DFT results

formula & symmetry & system & method & remark & result & observed \\
\hline
NiSi & Pmmn & Zn substituting for Ni, under +0.75% of biaxial strain in the (001) plane, 25% Zn & PBEsol & - & density of states within about 0.4 eV of the Fermi level 0.373 states/eV per atom & - \\
WTiO4 & Pmma & - & SevenNet-l3i5 (machine-learned potential) & doubtful: it relaxed to a cell whose proportions differ from the given one's by over 8% & volume 12.9 Å³ per atom & - \\
MoSSe & P-6m2 & neutral point defect V(Se), periodic cell with 24 atoms & PBE+D3(BJ) & - & theoretical widest gap near the Fermi level 0.324 eV; theoretical gap between filled and empty levels 0.324 eV & MoSSe (P3m1): optical gap 1.68 eV (film, 1 layer, photoluminescence) \\
CoPd3 & Pm-3m & neutral point defect Pd(Co), periodic cell with 32 atoms & SCAN & doubtful: the cells may be in different spin or electronic states, so their differences needn't come from the stated change & density of states within about 0.4 eV of the Fermi level 0.982 states/eV per atom; spin polarisation near the Fermi level -51.80 %; net spin moment of the cell 23.59 μB; largest spin moment on one atom 2.353 μB & - \\
CdO & Fm-3m & (001) surface, 11.8 Å film & PBEsol & - & surface energy 0.69 J/m² & CdO (Fm-3m): mean surface energy 0.5 J/m² (rough surface enthalpy from heat of dissolution of powder, heat of solution calorimetry) \\
IrGe & Pnma & (001)-oriented surface, 6.3 Å thick layer & r²SCAN+rVV10 & doubtful: the average over energy may be far from the value at the Fermi level itself, and can even change the other way & density of states within about 0.2 eV of the Fermi level 0.425 states/eV per atom & - \\
MoReS3Se & Pm & - & rVV10 & without LO-TO splitting & top optical phonon 378 cm⁻¹ & - \\
IrWO5 & Amm2 & neutral point defect V(O) (next to 2 W), periodic cell with 28 atoms & PBEsol & - & density of states within about 0.4 eV of the Fermi level 0.359 states/eV per atom & - \\
MoN & P63/mmc & neutral point defect C(i), supercell size: 32 atoms, chemical potential limit: N-rich & LDA & doubtful: it includes the strain energy of another functional's geometry & defect formation energy 3.42 eV & - \\
ordered Cd0.5Hg0.5Te & P3m1 & (11-20)-oriented surface, 4.5 Å thick layer & LDA & - & ionization potential 5.51 eV & - \\
ZrGeO4 & Cmmm & (010) surface, 6.8 Å film & PBE & - & mean distance to the nearest neighbour 1.926 Å; distance between the film's outermost nuclei 6.164 Å; shortest distance between two atoms 1.848 Å & - \\
PtCu2 & I4/mmm & (100) surface, 5.5 Å film & PBEsol & - & density of states within about 0.2 eV of the Fermi level 0.718 states/eV per atom & - \\